{"formula": "Ruddlesden-Popper Sr2MnO4", "expt.": "ordered moment 2.42 μB (K2NiF4 type, for Mn, along c, neutron diffraction)", "xc": "hybrid DFT (HSE06)", "remark": "not the ground state", "largest spin moment on one atom [μB]": 2.659}
{"formula": "trigonal InGeCrF6", "sg": "P3", "case": "under uniaxial strain of -0.75% in the [11-20] direction", "xc": "rVV10", "largest spin moment on one atom [μB]": 2.472, "energy relative to the unstrained cell [meV/atom]": 0.116, "uniaxial stress, positive in tension [GPa]": -0.301}
{"formula": "trigonal LaMnSbO6", "sg": "P312", "case": "-3% biaxial strain parallel to (10-10)", "xc": "DFT-PBEsol", "largest spin moment on one atom [μB]": 2.483, "energy relative to the unstrained cell [meV/atom]": 16.44, "mean in-plane stress, positive in tension [GPa]": -6.762}
{"formula": "cubic CoCu4Sn", "sg": "F-43m", "xc": "DFT (LDA)", "remark": "not the ground state; doubtful", "largest spin moment on one atom [μB]": 1.154}
{"formula": "tetragonal Sr2MnWO6", "sg": "I4/m", "expt.": "Sr2MnWO6 (P21/c): ordered moment 4.54 μB (for Mn, 2.4 K, neutron powder diffraction)", "xc": "DFT (r2SCAN)", "remark": "not the ground state", "largest spin moment on one atom [μB]": 4.299}
{"formula": "rhombohedral VGaF6", "sg": "R-3", "case": "+2.25% biaxial (0001) strain at constant perpendicular cell length", "xc": "PBEsol+U+SOC", "largest spin moment on one atom [μB]": 1.884, "largest orbital moment on one atom, in size [μB]": 0.046}
{"formula": "monoclinic Cu2NiSiO4", "sg": "P2/m", "case": "under uniaxial strain of +1.6% in the [001] direction", "xc": "HLE17", "largest spin moment on one atom [μB]": 1.548}
{"formula": "Cs2CaMnBr6", "sg": "P-3m1", "xc": "r²SCANh", "largest spin moment on one atom [μB]": 4.555}
{"formula": "rhombohedral CaMnF6", "sg": "R-3m", "xc": "LDA+U", "largest spin moment on one atom [μB]": 2.868}
{"formula": "monoclinic ordered SnMnS1.5Te0.5", "sg": "Pm", "xc": "DFT-PBEsol", "largest spin moment on one atom [μB]": 3.659}
{"formula": "perovskite gadolinium scandium oxide", "case": "under uniaxial strain of -1% in the [001] direction", "xc": "DFT (r2SCAN)", "largest spin moment on one atom [μB]": 6.915, "energy relative to the unstrained cell [meV/atom]": 0.874, "uniaxial stress, positive in tension [GPa]": -2.216}
{"formula": "rhombohedral BiFeO3 (BFO)", "sg": "R-3c", "expt.": "BiFeO3 (rhombohedrally distorted perovskite, R3c): ordered moment 4.11 μB (single crystal, for Fe)", "xc": "hybrid DFT (HSE06)", "largest spin moment on one atom [μB]": 4.191}
{"formula": "rhombohedral VFeF6", "sg": "R-3", "case": "-2% biaxial strain parallel to (0001)", "xc": "hybrid DFT (HSE06)", "largest spin moment on one atom [μB]": 4.275, "energy relative to the unstrained cell [meV/atom]": 1.084, "mean in-plane stress, positive in tension [GPa]": -0.653}
{"formula": "half-Heusler GdPdSb", "xc": "r²SCAN+SOC", "largest spin moment on one atom [μB]": 6.805, "largest orbital moment on one atom, in size [μB]": 0.007}
{"formula": "monoclinic CuC4N2H4Cl2", "sg": "C2/m", "xc": "vdW-DF2", "largest spin moment on one atom [μB]": 0.514}
{"formula": "MnHfF6", "sg": "R-3", "xc": "MVS", "largest spin moment on one atom [μB]": 4.649}
{"formula": "BaMnSO", "sg": "P21/m", "case": "+2% biaxial strain in the (010) plane", "xc": "PBEsol+SOC", "largest spin moment on one atom [μB]": 3.974, "largest orbital moment on one atom, in size [μB]": 0.003}
{"formula": "rhombohedral RbCrSe2", "sg": "R3m", "xc": "hybrid DFT (HSE06)", "largest spin moment on one atom [μB]": 3.224}
{"formula": "VMoF6", "sg": "R-3", "case": "+0.75% uniaxial strain along [11-20]", "xc": "hybrid DFT (HSE06)", "largest spin moment on one atom [μB]": 2.002, "energy relative to the unstrained cell [meV/atom]": 0.084, "uniaxial stress, positive in tension [GPa]": 0.287}
{"formula": "Li2MnSnSe4", "sg": "I-4", "xc": "TASK", "largest spin moment on one atom [μB]": 4.527}
{"formula": "Na2MnSnS4", "sg": "I-4", "xc": "DFT (LDA)", "largest spin moment on one atom [μB]": 3.930}
{"formula": "TiMnTe4", "sg": "P-3m1", "case": "+0.75% shear strain between [11-20] and [0001]", "xc": "HSE03", "largest spin moment on one atom [μB]": 3.954}
{"formula": "cubic NaMoIn2F6", "sg": "Fm-3m", "xc": "DFT (LDA)", "largest spin moment on one atom [μB]": 2.875}
{"formula": "monoclinic NaCrTiS4", "sg": "Cm", "case": "at 5 GPa", "xc": "DFT (r2SCAN)", "largest spin moment on one atom [μB]": 2.754}
{"formula": "rhombohedral NiSnO3 (nickel(II) stannate)", "sg": "R-3", "xc": "PBEsol+SOC", "largest spin moment on one atom [μB]": 1.558, "largest orbital moment on one atom, in size [μB]": 0.155}
{"formula": "cubic MnZrF6", "sg": "Fm-3m", "case": "+0.5% biaxial strain in the (001) plane", "xc": "PBEsol+U", "largest spin moment on one atom [μB]": 4.699}
{"formula": "monoclinic ordered Cu2FeSi0.5Ge0.5S4", "sg": "Pm", "xc": "DFT (r2SCAN)", "largest spin moment on one atom [μB]": 3.318}
{"formula": "monoclinic HfVSi2O7", "sg": "C2", "case": "at 1.5 GPa", "xc": "DFT (r2SCAN)", "largest spin moment on one atom [μB]": 2.395}
{"formula": "NaRuF6", "sg": "P312", "xc": "hybrid DFT (HSE06)", "largest spin moment on one atom [μB]": 1.898}
{"formula": "orthorhombic LiFeF4", "sg": "Cmmm", "case": "under uniaxial strain of +1.6% in the [100] direction", "xc": "r²SCAN+rVV10", "largest spin moment on one atom [μB]": 4.120, "energy relative to the unstrained cell [meV/atom]": 1.456, "uniaxial stress, positive in tension [GPa]": 2.706}
{"formula": "rhombohedral PtNi3O6", "sg": "R3", "case": "+3% biaxial (0001) strain at constant perpendicular cell length", "xc": "DFT (r2SCAN)", "largest spin moment on one atom [μB]": 1.626, "energy relative to the unstrained cell [meV/atom]": 26.65, "mean in-plane stress, positive in tension [GPa]": 13.76}
{"formula": "cubic Ba2MnTeO6", "sg": "Fm-3m", "expt.": "ordered moment 4.34 μB (for Mn, 2.1 K, neutron powder diffraction)", "xc": "HSE12s", "remark": "not the ground state", "largest spin moment on one atom [μB]": 4.491}